Computed values

Within PET-OMAD-S (machine-learned potential), TiW in Pm-3m (+1% biaxial strain in the (001) plane, other dimensions held) is found to have a lowest zone-centre optic mode frequency (negative when imaginary) of 252.8 cm⁻¹.

rhombohedral ScBi3O6 in R3, No. 146 was studied in MACE-MPA-0+D3(BJ) (machine-learned potential), where its lowest zone-centre optic mode frequency (negative when imaginary) equals 79.10 cm⁻¹.

orthorhombic ordered K0.5Li0.5AuS in Amm2, No. 38 ((001) in-plane biaxial strain of +1.6%, no out-of-plane cell relaxation) was studied in PET-MAD-S 1.6+D3(BJ) (machine-learned potential), where its lowest zone-centre optic mode frequency (negative when imaginary) equals -176.8 cm⁻¹.

Within DFT-PBE, trigonal HfSiC2 in P3m1, No. 156 (shear strain of +1.5% between the [1-100] and [0001] directions) is found to have a lowest zone-centre optic mode frequency (negative when imaginary) of 26.50 cm⁻¹.

Within DFT-r2SCAN, NiAs-type AuSn is found to have a lowest zone-centre optic mode frequency (negative when imaginary) of 49.35 cm⁻¹.

Within DFT (LDA), greenockite (CdS) (+2% equibiaxial strain in (0001)) is found to have a lowest zone-centre optic mode frequency (negative when imaginary) of 41.71 cm⁻¹.

rhombohedral AgGaSn2O6 in R3, No. 146 was studied in SevenNet-0 (machine-learned potential), where its lowest zone-centre optic mode frequency (negative when imaginary) equals 61.48 cm⁻¹.

rhombohedral B2NP in R3m, No. 160 (-1% equibiaxial strain in (0001)) was studied in GFN1-xTB (tight binding), where its lowest zone-centre optic mode frequency (negative when imaginary) equals 280.9 cm⁻¹.

Ga2TeSe in P-3m1 (+1.5% uniaxial strain along [1-100]) was studied in PBE+D3(BJ), where its lowest zone-centre optic mode frequency (negative when imaginary) equals 19.19 cm⁻¹.

Within PET-OMAD-S (machine-learned potential), tetragonal CaCdO2 in P4/mmm, No. 123 (+3.6% equibiaxial strain in (001)) is found to have a lowest zone-centre optic mode frequency (negative when imaginary) of 115.9 cm⁻¹.

TiAl2 in Cmmm (+2.25% uniaxial strain along [001], other dimensions held) was studied in MEAM (force field), where its lowest zone-centre optic mode frequency (negative when imaginary) equals 184.2 cm⁻¹.

Within PBE+D3, monoclinic SnSSe in P2/m, No. 10 is found to have a lowest zone-centre optic mode frequency (negative when imaginary) of 65.11 cm⁻¹.

Within CHGNet 0.3.0 (machine-learned potential), AuCu3-type YSn3 in Pm-3m, No. 221 (-3.6% [111] uniaxial strain) is found to have a lowest zone-centre optic mode frequency (negative when imaginary) of -26.60 cm⁻¹.

NaCl-type BaSe (+0.8% equibiaxial strain in (001)) was studied in rev-vdW-DF2, where its lowest zone-centre optic mode frequency (negative when imaginary) equals 101.9 cm⁻¹.

hexagonal Pb5HgS6 in P-6m2, No. 187 was studied in DFT (LDA), where its lowest zone-centre optic mode frequency (negative when imaginary) equals 21.03 cm⁻¹.

Within PET-OMAD-S+D3(BJ) (machine-learned potential), HgCl in I4/mmm (on the lattice of HgBr) is found to have a lowest zone-centre optic mode frequency (negative when imaginary) of 34.35 cm⁻¹.

Within DFT-PBEsol, tetragonal ThCu2Ge2 in I4/mmm, No. 139 is found to have a lowest zone-centre optic mode frequency (negative when imaginary) of -43.58 cm⁻¹.

Within DFT-r2SCAN, grattarolaite (Fe3PO7) (-2.25% equibiaxial strain in (0001)) (remark: not the ground state) is found to have a lowest zone-centre optic mode frequency (negative when imaginary) of -34.63 cm⁻¹.

Within DFT-PBE, orthorhombic Rb2S3 in Cmc2_1, No. 36 is found to have a lowest zone-centre optic mode frequency (negative when imaginary) of 40.39 cm⁻¹.

CdI2-type HfSe2 ((0001) in-plane biaxial strain of +1%, no out-of-plane cell relaxation) was studied in r²SCAN+rVV10, where its lowest zone-centre optic mode frequency (negative when imaginary) equals 103.8 cm⁻¹.

Within DFT-PBE, trigonal BeZnO2 in P3m1, No. 156 ((0001) in-plane biaxial strain of +1.5%, no out-of-plane cell relaxation) is found to have a lowest zone-centre optic mode frequency (negative when imaginary) of 179.8 cm⁻¹, a relative permittivity εr (electronic contribution, averaged over directions) of 3.846, a n_avg (long-wavelength limit, mean over directions) of 1.961 and a refractive index difference ne − no of 0.043.

Within MACE-MPA-0 (machine-learned potential), B3NPAs in Cm is found to have a lowest zone-centre optic mode frequency (negative when imaginary) of 136.8 cm⁻¹.

Within DFT-PBE, B1 ZrN (+3% strain along [111], no Poisson relaxation) is found to have a lowest zone-centre optic mode frequency (negative when imaginary) of 441.8 cm⁻¹.

orthorhombic HgBe4SSe4 in Imm2, No. 44 was studied in DFT-PBEsol, where its lowest zone-centre optic mode frequency (negative when imaginary) equals 29.32 cm⁻¹.

Within PBE+D3(BJ), 2H-SnS2 in P-3m1, No. 164 (+0.5% equibiaxial strain in (0001)) is found to have a lowest zone-centre optic mode frequency (negative when imaginary) of 198.4 cm⁻¹.

Within PET-MAD-S 1.6 (machine-learned potential), trigonal Li6Mg5Al in P3m1, No. 156 is found to have a lowest zone-centre optic mode frequency (negative when imaginary) of 77.89 cm⁻¹.

SrCaTa2O6 in Amm2 was studied in SevenNet-0 (machine-learned potential), where its lowest zone-centre optic mode frequency (negative when imaginary) equals 66.12 cm⁻¹.

Within PBEsol+D3(BJ), wurtzite AlP in P63mc is found to have a lowest zone-centre optic mode frequency (negative when imaginary) of 94.38 cm⁻¹, a relative permittivity εr (electronic contribution, averaged over directions) of 8.394, a n_avg (long-wavelength limit, mean over directions) of 2.897 and a refractive index difference ne − no of 0.067. When AlP (F-43m) is measured, the electronic permittivity is 7.54. When AlP (zincblende, F-43m) is measured, the refractive index is 3 (at 500 nm).

A freestanding sheet of ordered W0.5Mo0.5Se2 was studied in DFT-PBE, where its lowest zone-centre optic mode frequency (negative when imaginary) equals 100.2 cm⁻¹.

trigonal Mg2ZnO3 in P-3m1, No. 164 (-1.2% [0001] uniaxial strain) was studied in RPBE+D4, where its lowest zone-centre optic mode frequency (negative when imaginary) equals 138.8 cm⁻¹, its relative permittivity εr (electronic contribution, averaged over directions) equals 3.735, its n_avg (long-wavelength limit, mean over directions) equals 1.933 and its refractive index difference ne − no equals -0.026.

rhombohedral ordered Sc0.8In0.2N in R-3m, No. 166 was studied in DFT-PBEsol, where its lowest zone-centre optic mode frequency (negative when imaginary) equals 100.5 cm⁻¹.

orthorhombic CoPdPAs in Pmm2, No. 25 was studied in MACE-MPA-0 (machine-learned potential) (remark: doubtful: it relaxed to a cell whose proportions differ from the given one's by over 8%), where its lowest zone-centre optic mode frequency (negative when imaginary) equals -62.78 cm⁻¹.